Q: What does PBEsol give for PtInAl [F-43m] (remark: doubtful)?
A: The near-Fermi-level density of states (DOS, window half-width ≈ 0.4 eV) is 0.426 states/eV per atom.

Task: estimate the PBEsol result for the (11-20) surface of PtTe2 [P-3m1] (8.1 Å film).
Answer: surface energy per unit area 0.9 J m-2

Q: What does MACE-MPA-0 (machine-learned potential) give for NiCuAl [Cm]?
A: The enthalpy of formation is -0.3 eV/atom.

Q: What does PBEsol0 give for the (010) face of YSc2In2N5 [Imm2] (4.6 Å film)?
A: The ionisation energy is 4.8 eV.

Q: What does r2SCAN give for a neutral C vacancy (site 1 of 4) in Zr2Ta5C7 [P-1] (28-atom cell, from the pure elements)?
A: The formation energy E_f is 1.0 eV.

Task: estimate the PBEsol result for ordered ZnS0.4Se0.4Te0.2 [Imm2].
Answer: Debye temperature derived from elastic moduli 284.9 K

Task: estimate the PBE result for the (100) surface of MgZr2TiBi2 [Immm] (8.3 Å film).
Answer: surface energy per unit area 0.9 J m-2

Q: What does PET-MAD-S 1.6 (machine-learned potential) give for Rb2LiAu3 [P-3m1]?
A: The B_0 is 21 GPa.

Q: What does r2SCAN give for Eu3Zn6As4P2 [C2/m] (remark: doubtful: it includes the strain energy of another functional's geometry)?
A: The enthalpy of mixing ΔH_mix from the P-3m1 end members EuZn2P2 and EuZn2As2 is 2.634 meV/atom.

Q: What does PBE give for YScInN3 [I4mm]?
A: The Debye temperature derived from elastic moduli is 569.6 K.

Task: estimate the PW91 result for alpha-manganese monoarsenide [P63/mmc].
Answer: magnetization M 1.4 μ_B/atom
When MnAs (P63/mmc) is measured, the saturation moment per atom is 1.7 μB (NiAs type, extrapolated to 0 K, magnetization).

Q: What does PBEsol0 give for Ta substituting for Ti (Ta_Ti) (site 2 of 2) in ordered Zr0.25Ti0.75O2 [C222] (16.7% Ta)?
A: The computed maximum gap around the Fermi energy is 3.658 eV and the computed energy gap between occupied and unoccupied states is 0.000 eV.

Q: What does r2SCAN give for a neutral N-on-C antisite in HfMoCN [P3m1] (36-atom cell, from the pure elements)?
A: The formation energy E_f is -1.6 eV.

Q: What does SCAN give for the (010) surface of TiSiO4 [Cmmm] (15.6 Å film) (remark: doubtful: it includes the strain energy of another functional's geometry)?
A: The surface energy per unit area is 1.3 J m-2.

Task: estimate the HSE06@PBE result for the (100) surface of TaNO [C2/m] (18.6 Å film).
Answer: computed bandgap 3.6 eV
Experimentally, bulk TaNO (C2/m) has a band gap of 2.03 eV (powder, optical).

Task: estimate the PBEsol result for Cl substituting for Se (Cl_Se) (next to 3 Ge) in a sheet of GeSb2Se4 (1 in 16) (remark: doubtful).
Answer: work function φ 5.0 eV

Q: What does WC give for ordered Sn0.5Si0.5O2 [P21] (remark: doubtful: it includes the strain energy of another functional's geometry)?
A: The enthalpy of formation is -2.1 eV/atom.

Task: estimate the PET-OMat-S (machine-learned potential) result for HfTiNbN3 [Imm2] (remark: without LO-TO splitting).
Answer: highest Γ-point phonon frequency 589 cm⁻¹

Task: estimate the LAK result for ordered Mg0.5Cd0.5S0.25Se0.25Te0.5 [Pmm2].
Answer: computed bandgap 1.9 eV

Q: What does PBEsol give for Sn substituting for Al (Sn_Al) (site 2 of 2) in Al2GaP3 [P3m1] (1 in 8) (remark: doubtful: it includes the strain energy of another functional's geometry)?
A: The substitutional energy is 1.9 eV.

Q: What does RPBE give for Sn6Ge8Si3C3 [Pm] (remark: doubtful: it includes the strain energy of another functional's geometry)?
A: The enthalpy of formation is 0.4 eV/atom.

Q: What does MS2 give for ordered Ta0.5Nb0.5Co3 [P4/mmm]?
A: The near-Fermi-level density of states (DOS, window half-width ≈ 0.4 eV) is 0.623 states/eV per atom.

Task: estimate the r2SCAN result for the (11-20) face of Sc2CSe [R3m] (11.4 Å film).
Answer: ionisation energy 3.5 eV

Q: What does PBEsol give for the (100) surface of Ti2SeS [Imm2] (4.9 Å film)?
A: The work function φ is 4.0 eV.